Simulation summary

At the GGA-PBEsol level, CaC6 [P63/mmc] shows a bulk modulus of 164 GPa. Experimentally, CaC6 (rhombohedral, R-3m) has a bulk modulus of 119 GPa (300 K, synchrotron x-ray diffraction in diamond-anvil cell). At the BEEF-vdW level, a neutral Sb monovacancy (site 1 of 3) in InAl5P3Sb3 [P3m1] (48 atoms/cell) (remark: doubtful) shows a net spin moment of the cell of 0.333 μB and a largest spin moment on one atom of 0.033 μB. According to r2SCAN+SOC, an As-for-N substitution (site 1 of 3) in Hf6CN5 [R-3] (sublattice concentration 1/20) (remark: doubtful: it includes the strain energy of another functional's geometry) has a substitution energy of 4.74 eV. According to DFT-LDA, Se substituting for As (site 1 of 3) in In8N3As5 [Pmm2] (1 in 10) (remark: doubtful: it includes the strain energy of another functional's geometry) has a substitution energy of -0.78 eV. According to r2SCAN meta-GGA, HfZr2Ru3Ge2Si [Amm2] has a volume of 16.1 Å³ per atom. According to GGA-PBEsol, Ta4CoP [P4/mcc] has a density of states within about 0.4 eV of the Fermi level of 0.737 states/eV per atom. According to DFT-LDA, a (110)-oriented surface of zinc dibromide (ZnBr2) [I-42d] (6.1 Å thick film) (remark: doubtful: it includes the strain energy of another functional's geometry) has a surface energy of 0.36 J/m². At the r2SCAN meta-GGA level, the (10-11) surface of Co5Ge3 [P63/mcm] (9.3 Å film) shows a mean distance to the nearest neighbour of 2.347 Å, a distance between the film's outermost nuclei of 8.473 Å and a shortest distance between two atoms of 2.311 Å. At the v2-sregTM level, a P-for-S substitution (site 4 of 4) in MnSb2S4 [P-1] (sublattice concentration 1/16) (remark: not the ground state; doubtful: the moment doesn't fit the electron count, so bands are partly filled on this k-mesh) shows a net spin moment of the cell of 18.86 μB and a largest spin moment on one atom of 4.286 μB. According to DFT-LDA, TaRh2Al(100) [I4/mmm] (8.1 Å thick film) has a work function of 4.85 eV. According to GGA-PBEsol, Ir2As2TeSe [P21] has a hole mass (harmonic mean over directions) of 0.374 m_e, a shear modulus (Hill average) of 99.11 GPa, a Young's modulus (Hill average) of 247.7 GPa, a highest zone-centre vibration of the computed cell of 266.7 cm⁻¹, a median energy of the optical transitions of 3.462 eV and an energy of mixing from IrAsTe and IrAsSe in the P213 structure of 26.27 meV/atom. At the SevenNet-l3i5 (machine-learned potential) level, MnPt5P [P4/mmm] shows a volume of 15.3 Å³ per atom.